Calculations on Sn2HgBi2 (P4/mbm) with OFR2 (remark: doubtful: it includes the strain energy of another functional's geometry) yield an enthalpy of formation of 0.14 eV atom⁻¹.

With PET-OMat-S (machine-learned potential), we obtain for KMgCuSe₂ (P2/c) an enthalpy of formation of -0.92 eV atom⁻¹.

With DFT-PBEsol, we obtain for ordered In₀.₅Al₀.₅Bi (I4̄2d) an enthalpy of formation of 0.08 eV atom⁻¹.

With PET-MAD-S 1.6 (machine-learned potential), we obtain for ZrGe2 (P6222) an enthalpy of formation of -0.53 eV atom⁻¹.

Calculations on TaIrNi₄ (F4̄3m) with LAK (remark: doubtful: it includes the strain energy of another functional's geometry) yield an enthalpy of formation of -0.22 eV atom⁻¹.

With r²SCAN+D3(BJ)+SOC, we obtain for Cu₂HgSiSSe₃ (Cm) (remark: doubtful: it includes the strain energy of another functional's geometry) an enthalpy of formation of -0.39 eV atom⁻¹.

Calculations on BaSrPtO3 (C2/m) with DFT-PBEsol yield an enthalpy of formation of -2.08 eV atom⁻¹.

With optB86b-vdW, we obtain for SrSnS₂ (Cm) (remark: doubtful: it includes the strain energy of another functional's geometry) an enthalpy of formation of -1.49 eV atom⁻¹.

With rVV10, we obtain for a sheet of Bi3SbGa2Te9 (Cm) (1 layer) an enthalpy of formation of -0.08 eV atom⁻¹.

Calculations on MgZn₃S₃Te (Pm) with DFT-PBEsol yield an enthalpy of formation of -0.84 eV atom⁻¹.

With DFT-PBEsol, we obtain for BaHfF₆ (Cmme) (remark: doubtful: two programs disagree under PBEsol) an enthalpy of formation of -3.86 eV atom⁻¹.

With SOGGA, we obtain for Ir₄CuAl₅ (P4/mmm) (remark: doubtful: it includes the strain energy of another functional's geometry) an enthalpy of formation of -0.78 eV atom⁻¹.

Calculations on ordered Mg₀.₅Zn₀.₅Te (Pmn2₁) with PET-MAD-S 1.6 (machine-learned potential) yield an enthalpy of formation of -0.83 eV atom⁻¹.

Calculations on Ta₃Ru (Fm3̄m) with r²SCAN+SOC (remark: doubtful: it includes the strain energy of another functional's geometry) yield an enthalpy of formation of -0.24 eV atom⁻¹.

Calculations on Zr2PbO2 (I4/mmm) with r²SCAN+rVV10 yield an enthalpy of formation of -2.34 eV atom⁻¹.

Calculations on TiCo₃ (P6₃/mmc) with r²SCAN+rVV10 (remark: doubtful: it includes the strain energy of another functional's geometry) yield an enthalpy of formation of -0.18 eV atom⁻¹.

Calculations on La6ZnIn5 (Cmmm) with SOGGA (remark: doubtful: it includes the strain energy of another functional's geometry) yield an enthalpy of formation of -0.47 eV atom⁻¹.

Calculations on TiNi₂Ga (P4/mmm) with optPBE-vdW (remark: doubtful: it includes the strain energy of another functional's geometry) yield an enthalpy of formation of -0.41 eV atom⁻¹. In experiments on TiNi2Ga (Fm-3m), the formation enthalpy is -170 kJ/mol, or -0.441 eV per atom (give or take 0.023, by high-temperature direct reaction calorimetry).

Calculations on Th₄PNAs₂O₂ (Pm) with DFT-r2SCAN (remark: doubtful: this method may have relaxed the cell to another structure than the given one) yield an enthalpy of formation of -2.32 eV atom⁻¹.

With DFT-r2SCAN, we obtain for TmIn₃ (Pm3̄m) an enthalpy of formation of -0.46 eV atom⁻¹.

With DFT-PBEsol, we obtain for ordered Ta₁.₅Nb₂.₅Si₃ (Amm2) an enthalpy of formation of -0.42 eV atom⁻¹.

Calculations on TaRhNiCu (I4̄m2) with DFT-r2SCAN yield an enthalpy of formation of -0.36 eV atom⁻¹.

Calculations on SrAs₂S₄ (P1) with MACE-MPA-0 (machine-learned potential) yield an enthalpy of formation of -0.68 eV atom⁻¹.

With LAK, we obtain for WAlO₄ (Pmmm) (remark: doubtful: it includes the strain energy of another functional's geometry) an enthalpy of formation of -2.50 eV atom⁻¹.